Calculated properties

The (11-20) surface of AgCl (R3m) (4.2 Å film) was studied in hybrid DFT (HSE06), where its computed smallest direct gap equals 3.435 eV. Experiment gives bulk AgCl (phase not stated) a smallest direct gap of 5.46 eV (4.2 K, exciton peak plus binding energy, optical absorption).

The (11-20) surface of LiSrP (P-6m2) (8.5 Å film) was studied in DFT (PBEsol), where its computed smallest direct gap equals 0.411 eV.

Within mBEEF, the (010) surface plane of monoclinic Cu2SiTe3 (Cc, no. 9) (12.5 Å slab) (remark: doubtful: the gap is so narrow that the bands may be crossed or inverted) is found to have a computed smallest direct gap of 0.444 eV.

Within DFT (PBEsol), monoclinic Li2TeS3 (P21/c, no. 14) is found to have a computed smallest direct gap of 0.670 eV. As measured, it has a band gap of 1.95 eV (powder, diffuse reflectance).